Calculated properties

Ni₄CoAl₅ [P4/mmm] | DFT-r2SCAN | volume per atom: 11.6 Å3/atom
Mg₂Hg₂ZnSe₅ [Imm2] | DFT-PBEsol | volume per atom: 26.4 Å3/atom
BaSrZr₂O₆ [Imm2], uniaxially strained by +2% along [100] | rigid-ion Morse (force field) | volume per atom: 14.7 Å3/atom
SbNO [I2₁2₁2₁], uniaxially strained by -4.5% along [001] | DFT-PBEsol | volume per atom: 19.6 Å3/atom
GePBr [P6₃mc], pressure: 3 GPa | r2SCAN+D3(BJ) | volume per atom: 21.5 Å3/atom
WPt₄ [I4/m], ε_biax = +1.2% in the (110) plane | EAM (force field) | volume per atom: 15.8 Å3/atom
C₁₆H₄Cl₄N₄ [P1̄] | r2SCAN+D3(BJ) | volume per atom: 12.5 Å3/atom [experiment: volume = 12.89 Å³/atom (296 K, diffraction)]
Cs2Li2RhO4 [Immm] | SevenNet-l3i5 (machine-learned potential) | volume per atom: 16.9 Å3/atom
SrAuO₂ [C2/m] | DFT-HSE06 | volume per atom: 15.9 Å3/atom
Ga6AlN2Sb5 [Cm] | DFT-r2SCAN | volume per atom: 22.8 Å3/atom
Ti₃Cu₂Al [P4/mmm] | DFT-PBEsol | volume per atom: 14.4 Å3/atom
Cs₄CdBi₂Cl₁₂ [R3̄m] | MS0 | volume per atom: 33.7 Å3/atom